Calculations on Nb2Hf2CN in Cmmm with r²SCAN+SOC yield a DOS near E_F (about ±0.2 eV) of 0.450 states/eV per atom. With SCAN, we obtain for δ-Al3Ni2 a DOS near E_F (about ±0.2 eV) of 0.248 states/eV per atom. Calculations on Al3GaN3As in P3m1 with SCAN yield a DOS near E_F (about ±0.2 eV) of 0.111 states/eV per atom. Calculations on Zr2TiAu in P4/mmm with DFT (LDA) yield a DOS near E_F (about ±0.2 eV) of 0.818 states/eV per atom and a mean carrier speed at the Fermi energy of 2.692 10⁵ m/s. Calculations on RuNb2 in P-3m1 with DFT-HSE06 yield a DOS near E_F (about ±0.2 eV) of 0.317 states/eV per atom, a Voigt–Reuss–Hill shear modulus of 104.3 GPa, a Young's modulus E in the Hill approximation of 273.4 GPa, a second-order elastic constant C11 of 372.0 GPa, a second-order elastic constant C12 of 162.0 GPa and a second-order elastic constant C13 of 186.9 GPa. Calculations on ZrNbFe2 in P4/mmm with rSCAN yield a DOS near E_F (about ±0.2 eV) of 0.812 states/eV per atom, a mean carrier speed at the Fermi energy of 3.757 10⁵ m/s, a spin polarization around the Fermi energy of 8.33 % and a maximum site-projected spin moment of 1.638 Bohr magnetons. Calculations on Al4NbZr in F-43m (+1% biaxial (001) strain at constant perpendicular cell length) with MS0 yield a DOS near E_F (about ±0.2 eV) of 0.370 states/eV per atom, a strain energy of 3.172 meV atom⁻¹ and a mean in-plane stress σ_∥ (positive = tensile) of 3.108 GPa. With DFT-r2SCAN, we obtain for Hf3SnH in Pm-3m a DOS near E_F (about ±0.2 eV) of 0.787 states/eV per atom, a ħω_p (directional average) of 3.417 eV and a product of resistivity and electron mean free path, averaged over directions of 13.77 10⁻¹⁶ Ω m². Calculations on Sn2ZrSe4Te2 in P3m1 (+0.75% equibiaxial strain in (0001)) with r²SCAN-L yield a DOS near E_F (about ±0.2 eV) of 0.123 states/eV per atom. Calculations on GaCuMg4 in I422 with DFT (LDA) yield a DOS near E_F (about ±0.2 eV) of 0.388 states/eV per atom. Calculations on Cu3Rh in I4/mmm with DFT-r2SCAN yield a DOS near E_F (about ±0.2 eV) of 0.598 states/eV per atom, a mean carrier speed at the Fermi energy of 2.305 10⁵ m/s, a product of resistivity and electron mean free path, averaged over directions of 27.44 10⁻¹⁶ Ω m², a (ρλ)_ab of 24.24 10⁻¹⁶ Ω m² and a bulk resistivity × MFP, c direction of 37.27 10⁻¹⁶ Ω m². Calculations on Ti3NbSb2P2 in P3m1 (+3% [0001] uniaxial strain, lateral dimensions fixed) with r²SCAN+SOC yield a DOS near E_F (about ±0.2 eV) of 0.440 states/eV per atom. Calculations on Sc2Ti4C3 in C2/m (on the lattice of Zr4Sc2C3) with DFT-PBEsol yield a DOS near E_F (about ±0.2 eV) of 0.827 states/eV per atom. With BLYP, we obtain for Heusler TiCo2Al in Fm-3m a DOS near E_F (about ±0.2 eV) of 0.436 states/eV per atom, a mean carrier speed at the Fermi energy of 3.243 10⁵ m/s, a spin polarization around the Fermi energy of 84.44 % and a maximum site-projected spin moment of 0.615 Bohr magnetons. Experiment gives TiCo2Al (Fm-3m) an ordered moment of 0.35 μB (for Co). With DFT-r2SCAN, we obtain for In4NP2Sb in P3m1 a DOS near E_F (about ±0.2 eV) of 0.091 states/eV per atom. With DFT-HSE06, we obtain for CuMg in Cmcm (using the MgZn cell parameters) a DOS near E_F (about ±0.2 eV) of 0.293 states/eV per atom and a mean carrier speed at the Fermi energy of 10.93 10⁵ m/s. With r²SCAN+rVV10, we obtain for Ni2TaB2 in I4/mmm (using the HfNi2B2 cell parameters) a DOS near E_F (about ±0.2 eV) of 0.608 states/eV per atom. With DFT (LDA), we obtain for β-Nb2N in P-31m a DOS near E_F (about ±0.2 eV) of 0.384 states/eV per atom. Calculations on Ge2C in I41/amd with DFT-r2SCAN yield a DOS near E_F (about ±0.2 eV) of 0.096 states/eV per atom. With SCAN+rVV10, we obtain for ZrAlSe in P4/nmm a DOS near E_F (about ±0.2 eV) of 0.454 states/eV per atom. Calculations on Cu3Hg2S3Te2 in R3m with r²SCAN+D3(BJ)-ATM yield a DOS near E_F (about ±0.2 eV) of 0.593 states/eV per atom. With DFT-HSE06, we obtain for NiAgMo6 in Pm-3 (remark: doubtful) a DOS near E_F (about ±0.2 eV) of 0.561 states/eV per atom. With OFR2, we obtain for PdPt2LaSi2 in P-3m1 a DOS near E_F (about ±0.2 eV) of 0.438 states/eV per atom. Calculations on CuNiSn4 in R-3m with HISS yield a DOS near E_F (about ±0.2 eV) of 0.279 states/eV per atom.